DFT results

compound; symmetry; system; experiment; theory; remark; result
Li11Mg; P-6m2; neutral Mg vacancy, 48-atom cell, Li-rich; -; PBEsol; -; formation energy E_f 0.70 eV
Al4 As2 P1 Sb1; Pmm2; neutral phosphorus-site vacancy (V_P), 32 atoms/cell; -; revPBE+D3(BJ); -; "total spin moment per cell 1 Bohr magnetons; largest atomic spin magnetic moment 0.338 Bohr magnetons"
S1 Te1 W1; C2/m; nanosheet, 2-layer-thick film; -; HSE06@PBE; -; VBM depth below vacuum 4.81 eV
cubic aluminum fluoride; -; neutral fluorine-site vacancy (V_F), Al-rich limit, 32-atom supercell; -; PBEsol; -; formation energy E_f 2.10 eV
C49 hafnium disilicide; -; -; -; rev-vdW-DF2; -; electronic density of states near the Fermi level (within about 0.2 eV) 0.226 states/eV per atom
intermetallic Co4Al3Fe; Im-3m; -; -; PBE; -; "VRH shear modulus G 84.50 GPa; Hill Young's modulus EH 220.2 GPa; highest zone-center phonon frequency of the computed cell 386.0 cm-1; largest atomic spin magnetic moment 2.666 Bohr magnetons; excess enthalpy over a mechanical mixture of Pm-3m CoFe and Pm-3m CoAl 6.680 meV atom⁻¹"
CaMgCdS3 (calcium magnesium cadmium sulfide); P-62m; -; -; rev-vdW-DF2; doubtful: it includes the strain energy of another functional's geometry; formation energy -1.36 eV per atom
CuAu-ordered copper indium sulfide; P-4m2; nickel substituting for copper (Ni_Cu), sublattice concentration 1/8; -; PET-OMat-S (machine-learned potential); -; substitution energy E_sub 0.64 eV
O8 Si1 Sn1 Zr2; I-4m2; gallium substituting for silicon (Ga_Si), sublattice concentration 1/4; -; PBE; -; "a-axis lattice constant 6.799 Å; c-axis lattice parameter 6.534 Å; average of the 4 shortest interatomic distances from the doping site 1.852 Å; relative change in volume per atom 1.372 %"
Ag3CuSn2; Immm; (010) surface, 8.4 Å film; -; r2SCAN; doubtful: it includes the strain energy of another functional's geometry; surface energy σ 0.78 J/m²
S5 Te1 W3; Cm; nanosheet, number of layers: 1; -; PBE+D3(BJ); doubtful; VBM depth below vacuum 5.04 eV
Ga2Al3Sb5; Cm; Ge substituting for Sb (site 1 of 5), 1 in 15; -; PBE+D3(BJ); doubtful: it includes the strain energy of another functional's geometry; substitution energy E_sub 0.54 eV
ordered W0.25Mo0.75N; P-6m2; neutral molybdenum-site vacancy (V_Mo) (site 1 of 2), 32 atoms/cell; -; PBE; -; electronic density of states near the Fermi level (within about 0.4 eV) 0.382 states/eV per atom
intermetallic MoPtNi; Imm2; (100)-oriented surface, 5.4 Å thin film; -; PBEsol; -; surface energy σ 2.66 J/m²
CuInPI; R3m; -; -; HSE06+D4; -; calculated minimum direct band gap 1.641 eV
Ge1 Ni1 Pt1 Si1; P4mm; (110)-oriented surface, 9.5 Å thin film; -; LDA; -; calculated energy gap 0.00 eV
C2 Si1 W1; Pmn21; (010)-oriented surface, 19.9 Å thin film; -; MACE-MPA-0 (machine-learned potential); -; surface energy σ 3.09 J/m²
BeZn3Si4C4S4; -; sheet; -; PBE+D3(BJ); doubtful; work function 3.98 eV
ordered Cs0.5Rb0.5Cl; P4/mmm; (110)-oriented surface, 13.5 Å thin film; -; PBE+D3(BJ); -; E_vac − E_CBM 1.11 eV
SrCd2Sb2; P-3m1; -; volume 30.04 Å³/atom (diffraction); PBE; -; atomic volume 31.4 Å³ per atom
ordered Hf0.5Ti0.5Si; Pmc21; (010)-oriented surface, 15.3 Å thin film; -; RPBE; -; electronic density of states near the Fermi level (within about 0.2 eV) 0.603 states/eV per atom
vacancy-ordered double perovskite cesium hexachloromolybdate(IV); Fm-3m; neutral native cesium interstitial (Cs_i), 36-atom supercell, referenced to the pure elements; -; PBE; -; formation energy E_f -1.74 eV
ordered InSe0.5S0.5; -; antimony substituting for selenium (Sb_Se) in a sheet, sublattice concentration 1/8; -; r2SCAN; doubtful; VBM depth below vacuum 6.06 eV
intermetallic RuCuAl4; R-3m; cadmium substituting for aluminum (Cd_Al) (4-fold site), sublattice concentration 1/16; -; SevenNet-0 (machine-learned potential); -; substitution energy E_sub 0.74 eV